Q: What does DFT (r2SCAN) give for VWO4 (#60)?
A: The mean atomic volume is 10 Å3/atom.

Task: estimate the r2SCAN+rVV10 result for GeS (P21/c).
Answer: mean atomic volume 22 Å3/atom
In experiments on GeS (Pnma), the volume is 20.48 Å³/atom (diffraction).